Simulation summary

Within PBE+D3(BJ), Bi2Se2S (P2/m) is found to have a mean nearest-neighbour (NN) distance of sulfur for a coordination number of 3 of 2.745 Å and a mean nearest-neighbour (NN) distance of selenium for a coordination number of 3 of 2.959 Å. Within GFN1-xTB (tight binding), Al_Cu in CuBr2 (C2/m) (16.7% Al doping, -0.8% biaxial strain in the (001) plane) (remark: doubtful: the average over energy may be far from the value at the Fermi level itself, and can even change the other way) is found to have a near-Fermi-level density of states (DOS, window half-width ≈ 0.4 eV) of 0.803 states/eV per atom. Within BLYP, a (001) slab of rock salt CdO (thickness t = 14.1 Å) (remark: doubtful) is found to have an electron work function of 4.73 eV. A (001) slab of alpha-cristobalite GeO2 (P41212) (thickness t = 10.8 Å) was studied in PBEsol, where its ionization potential (IP) equals 8.07 eV. A (100) slab of MgZn2O3 (C2) (thickness t = 4.8 Å) was studied in rigid-ion Morse (force field), where its E_surf equals 1.29 J/m^2. CdAsP (I212121) was studied in HSE06@PBE, where its theoretical bandgap equals 1.14 eV. A (001) slab of Ni3Ga2Sn2 (C2/m) (thickness t = 4.9 Å) was studied in PBE, where its theoretical bandgap equals 0.00 eV. Pt2STe (R3m) was studied in LDA, where its E_f equals -0.28 eV per atom. Hf_Sc (6-fold site) in Sc2ZnO4 (R3m) (1-in-8 replacement) was studied in LDA, where its theoretical width of the largest electronic gap close to EF equals 2.826 eV and its theoretical energy separation between the highest filled and lowest empty states equals 0.000 eV. In2PAs (I-42d) was studied in PET-OMat-S (machine-learned potential), where its G_VRH equals 28.94 GPa, its Young's modulus (Voigt–Reuss–Hill average) equals 73.35 GPa, its C11 equals 77.87 GPa, its C12 equals 39.73 GPa, its C13 equals 39.85 GPa and its C33 equals 78.02 GPa. Within PET-MAD-S 1.6 (machine-learned potential), the (11-20) surface of CdHgSSe (P3m1) (4.2 Å film) is found to have an E_surf of 0.25 J/m^2. Within PBE+D3(BJ), a sheet of BiSb3Te6 (Pm) (1 layer) is found to have a ⟨dNN⟩ of 3.020 Å, an out-of-plane distance between the outermost atoms of 7.474 Å, a lattice constant a of 4.262 Å and a b of 7.401 Å. Pb2SeS (P4/mmm) was studied in PBEsol, where its volume per atom equals 27.0 Å3/atom. Within r²SCAN, GeSn4SiN8 (Pm) is found to have an average electron effective mass of 0.19 m_0. V_Si^{×} (site 6 of 6) in SiGe (Cm) (36-atom simulation cell, Ge-rich chemical potentials) was studied in PBE, where its formation energy equals 3.28 eV. Within MACE-MPA-0 (machine-learned potential), RuIrCo3 (I4mm) is found to have a C44 of 157.7 GPa, a Hill-averaged Poisson ratio of 0.278, an aggregate compressional wave velocity VP of 5.706 km/s, a shear sound speed (polycrystalline) of 3.162 km/s and a ΘD (elastic) of 452.8 K. Within WC, Ca2ZrRuO6 (I4/m) is found to have a near-Fermi-level density of states (DOS, window half-width ≈ 0.4 eV) of 0.291 states/eV per atom, a spin polarization ratio near the Fermi energy of -66.20 % and a largest local magnetic moment (spin contribution) of 1.343 μ_B. Within PBEsol, V_S^{×} (site 1 of 3) in a sheet of Ga8Se5S3 (calculated in a cell of 32 atoms) is found to have an EA of 4.91 eV. 2H-WSSe was studied in PBE+D3(BJ), where its volume per atom equals 18.6 Å3/atom. Within PBEsol, PbSiGe2 (Pmn21) is found to have a volume per atom of 25.8 Å3/atom. KLaTi2O6 (I-42m) was studied in PBE, where its E_f equals -2.99 eV per atom. Vanadium replacing Hf in HfZrN2 (P-3m1) (1-in-8 replacement) was studied in r²SCAN, where its near-Fermi-level density of states (DOS, window half-width ≈ 0.4 eV) equals 0.294 states/eV per atom. Within PBE, a (100) slab of ZrTiSi2 (Pmn21) (thickness t = 5.6 Å) (remark: doubtful: it includes the strain energy of another functional's geometry) is found to have an E_surf of 1.81 J/m^2. ZnAl2Se4 (I-4) was studied in r²SCAN, where its volume per atom equals 24.2 Å3/atom. When ZnAl2Se4 (I-4) is measured, the volume is 23.58 Å³/atom (diffraction). Ti3NbLi4 (Im-3m) was studied in PBEsol, where its near-Fermi-level density of states (DOS, window half-width ≈ 0.4 eV) equals 0.979 states/eV per atom, its spin polarization ratio near the Fermi energy equals -2.94 %, its G_VRH equals 22.20 GPa, its Young's modulus (Voigt–Reuss–Hill average) equals 59.98 GPa, its highest zone-center phonon frequency of the computed cell equals 459.7 1/cm and its largest local magnetic moment (spin contribution) equals 0.154 μ_B. Within PBE, the (001) surface of KSbSe2 (P2/c) (6.3 Å film) is found to have a ⟨dNN⟩ of 2.743 Å, a film thickness t from the outermost nuclear positions of 3.481 Å and a minimum interatomic distance of 2.499 Å. Within PBE+D3(BJ), a (11-20) slab of akimotoite (MgSiO3) (thickness t = 9.4 Å) (remark: doubtful: it includes the strain energy of another functional's geometry) is found to have an E_surf of 1.75 J/m^2. Sn_Nb in K2NbSbO6 (Fm-3m) (1-in-4 replacement) was studied in PBE, where its energy of substitution equals 6.25 eV. A (110) slab of PbGeSSe (Pmn21) (thickness t = 7.6 Å) was studied in PBE, where its ionization potential (IP) equals 4.25 eV. Ta substituting for W (site 1 of 4) in W4S7Se (P3m1) (1 in 16) was studied in PET-OMat-S+D3(BJ) (machine-learned potential), where its energy of substitution equals -0.83 eV. A neutral O vacancy in ZnCr2O4 (I41/amd) (28-atom cell, from the pure elements) was studied in r²SCAN, where its formation energy equals 5.28 eV. Within PBEsol, P_S (site 4 of 6) in Be2Zn6S6TeSe (Pm) (1-in-12 replacement) is found to have an energy of substitution of 1.82 eV.